Calculations on ordered PtS0.5Se1.5 (P2/m, No. 10) with DFT-LDA yield a density of states within about 0.4 eV of the Fermi level of 0.236 states/eV per atom. With GLLB-SC, we obtain for MoTiN2O2 (C2/m, No. 12) (under biaxial strain of +1% in the (010) plane) a mean electron effective mass of 1.17 electron masses. Calculations on zinc-blende ZnS (at 4 GPa) with Stillinger-Weber (force field) yield a volume of 19 Å³ per atom. As measured, ZnS (F-43m) at ambient pressure has a volume of 19.84 Å³/atom (diffraction). With HSE06@PBE, we obtain for Ge3Si3N8 (R3) (+1.2% biaxial strain in the (10-10) plane) a computed band gap of 4.0 eV. Calculations on ordered PtS1.4Se0.6 (P3m1, No. 156) (ordered P3m1 structure with 30% unlike-atom pairs) with rev-vdW-DF2 yield a density of 8.456 g/cm³, a mean distance to the nearest neighbour of 2.439 Å, a lattice constant a of 3.643 Å and a lattice constant c of 24.55 Å. Calculations on HfO2 (hafnium(IV) oxide) (P-3m1, No. 164) with PBE+D3(BJ) yield an elastic constant C33 of 33.17 GPa, an elastic constant C44 of 3.63 GPa and a Poisson's ratio (Hill average) of 0.251. Experiment gives HfO2 (phase not stated) a Poisson's ratio of 0.2. With hybrid DFT (HSE06), we obtain for olivine-type lithium cobalt(II) phosphate a net magnetic moment of 0.4 μB per atom. When it is measured, the saturation moment per atom is 0.5143 μB (olivine, orthorhombic, along b, pulsed-field magnetization). With DFT (PBE), we obtain for Li2SiO3 (Cmc21) a mean electron effective mass of 0.54 electron masses. Calculations on ordered Ta1.5Nb1.5Ga (Pmm2, No. 25) with DFT (r2SCAN) (remark: doubtful: it includes the strain energy of another functional's geometry) yield a formation energy of -0.2 eV per atom. Calculations on ordered Hf0.75Zr0.25S2 (P2/m, No. 10) with PBE+D3(BJ) yield a lattice constant a of 8.485 Å, a lattice constant b of 3.609 Å, a lattice constant c of 8.489 Å, a density of 5.662 g/cm³, a mean distance to the nearest neighbour of 2.536 Å and a β of the conventional cell of 94.78 °. Calculations on NiPtFe2 (Pmmm, No. 47) (under biaxial strain of +3% in the (001) plane) with EAM (force field) yield an energy relative to the unstrained cell of 16.25 meV/atom and a mean in-plane stress, positive in tension of 7.252 GPa. With DFT (r2SCAN), we obtain for Na4SeSO8 (F222, No. 22) (uniaxial strain ∥ [100]: -2.4%) a mean electron effective mass of 0.64 electron masses. With DFT (PBEsol), we obtain for hexagonal close-packed nickel a net magnetic moment of 0.6 μB per atom. When Ni (fcc, Fm-3m) is measured, the saturation moment per atom is 0.6 μB. Calculations on BaCdF2Cl2 (R-3m) with DFT (PBEsol) (remark: without LO-TO splitting) yield a highest zone-center phonon frequency of 323 cm⁻¹. Calculations on ordered W0.75Mo0.25Se0.75Te1.25 (Pm, No. 6) with r2SCAN+D3(BJ) yield a density of states within about 0.4 eV of the Fermi level of 0.222 states/eV per atom. With WC, we obtain for Si11C (Cm, No. 8) (+1.5% shear deformation between [010] and [001]) a computed band gap of 0.0 eV. Calculations on NdMg (P4/mmm, No. 123) with DFT (PBEsol) yield a volume of 29 Å³ per atom. Experimentally, NdMg (Pm-3m) has a volume of 29.23 Å³/atom (diffraction). With PBE+U, we obtain for Ni11Gd2ErB4 (P6/mmm, No. 191) a volume of 12 Å³ per atom. With r2SCAN+rVV10, we obtain for VInS2Se2 (P3m1, No. 156) a density of states within about 0.2 eV of the Fermi level of 0.411 states/eV per atom, a spin polarisation near the Fermi level of 17.53 % and a largest spin moment on one atom of 1.023 μB. With DFT (r2SCAN), we obtain for SnZrPb2O6 (Pmm2, No. 25) (uniaxial strain ∥ [100]: +0.75%) (remark: doubtful) a hole mass (harmonic mean over directions) of 1.365 m_e. Calculations on GeSiO4 (Ima2) with DFT (PBE) yield a formation energy of -2.1 eV per atom. With EAM (force field), we obtain for Cu5Co (P-3m1, No. 164) a volume of 12 Å³ per atom. With DFT (PBEsol), we obtain for a sheet of CrOBr an ionization potential of 5.1 eV. With r2SCAN+SOC, we obtain for Si5CGe4 (R3m, No. 160) (under biaxial strain of +3% in the (0001) plane) a density of states within about 0.2 eV of the Fermi level of 0.061 states/eV per atom.